DFT results

Calculations on UFe2CSi in Cmcm with DFT-PBEsol yield an E_form of -0.42 eV per atom.
With HSEsol, we obtain for the (10-10) face of MnFeSi in P-62m (21.8 Å film) a density of states within about 0.2 eV of the Fermi energy of 0.265 states/eV per atom, a spin polarisation in the vicinity of the Fermi level of -37.86 % and a highest spin magnetic moment among all atomic sites of 3.825 μ_B.
Calculations on the (100) face of Ni4Cu3 in I4/mmm (4.9 Å film) with DFT-HSE06 (remark: doubtful) yield a work function Φ of 4.07 eV.
Calculations on Hf3Ta2NbN6 in P3m1 with DFT-r2SCAN yield a lattice constant a of 3.040 Å and a c-axis length of 16.61 Å.
Calculations on V4Pd in Fmmm with DFT-r2SCAN yield a lattice constant a of 3.098 Å, a b lattice parameter of 4.277 Å, a c-axis length of 20.47 Å, a ρ of 7.596 g/cc, a mean nearest-neighbour distance of 2.523 Å and a shortest nearest-neighbor distance of 2.494 Å.
With DFT-r2SCAN, we obtain for Ni9Hf7Ti2 in Cm (remark: doubtful: the cell and its end members may not have kept one structure) a NiTi–NiHf mixing energy (P31m endmembers as reference) of 11.34 meV per atom.
With DFT-HSE06, we obtain for the (010) face of Au4Cu5Zn in C2/m (7.7 Å film) a density of states within about 0.2 eV of the Fermi energy of 0.253 states/eV per atom.
With HSE03, we obtain for the (100) face of HgZn4Te5 in Imm2 (6.5 Å film) a calculated minimum direct band gap of 2.156 eV.
Calculations on the (100) face of KNaSmNbO5 in P4/nmm (5.6 Å film) with DFT-r2SCAN yield a conduction band minimum below the vacuum level of 3.17 eV.
With DFT-PBEsol, we obtain for BaSrCa2Sb2O in Imm2 an E_form of -1.64 eV per atom.
Calculations on the (11-20) face of BaAlSnH in P3m1 (9.1 Å film) with DFT-HSE06 yield a calculated band-gap energy of 0.89 eV.
With DFT-PBEsol, we obtain for a neutral Nb(Si) center in NbWSiC3 in P3m1 (24-atom cell) (remark: doubtful: the average over energy may be far from the value at the Fermi level itself, and can even change the other way) a density of states within about 0.4 eV of the Fermi energy of 0.419 states/eV per atom.
With DFT-HSE06, we obtain for the (110) face of Ta3V2C5 in I4/mmm (8.7 Å film) a density of states within about 0.2 eV of the Fermi energy of 0.410 states/eV per atom.
Calculations on a Si(O) center (next to 1 Al and 2 W) in WAlO4 in Cmmm (12.5% Si) with DFT-PBEsol (remark: doubtful: the average over energy may be far from the value at the Fermi level itself, and can even change the other way) yield a density of states within about 0.4 eV of the Fermi energy of 0.279 states/eV per atom.
With DFT-PBEsol, we obtain for Hf2TiRu6Fe3C3 in C2/m an E_form of -0.34 eV per atom.
Calculations on a neutral H(i) center in Ba5Sr4 in I4/mmm (27-atom cell, Ba-rich) with OFR2 (remark: doubtful: it includes the strain energy of another functional's geometry) yield an E_f of -0.77 eV.
Calculations on Sn4BiTe5 in I4/m with DFT-PBEsol yield a volume of 31.4 Å³/atom.
With DFT-PBEsol, we obtain for Li4Si2Se5S in Cm an ε(0) of 7.7.
Calculations on RuCu in P-6m2 with DFT-PBEsol yield a volume of 12.6 Å³/atom.
With DFT-r2SCAN, we obtain for the (010) face of Sc6Ge2PTe3 in C2/m (17.7 Å film) a work function Φ of 3.99 eV.
With r2SCAN+rVV10, we obtain for a P(S) center (3-fold site) in Sb2S2Se in C2/m (1 in 12) a calculated maximum gap around the Fermi energy of 0.950 eV and a calculated energy gap between occupied and unoccupied states of 0.000 eV. Measurements on Sb2S2Se (alloy, Pnma) find a band gap of 1.42 eV (film, optical transmission).
Calculations on the (001) surface of V2NiSi2 in C2/m (7.6 Å film) with DFT-HSE06 yield a density of states within about 0.2 eV of the Fermi energy of 0.354 states/eV per atom.
Calculations on C substituting for P in K2NaInP2 in C2/c (1 in 8) with DFT-PBEsol (remark: doubtful) yield a highest spin magnetic moment among all atomic sites of 0.542 μ_B.
Calculations on EuGa in C2/m with PET-OMat-S (machine-learned potential) yield an incompressibility of 35 GPa.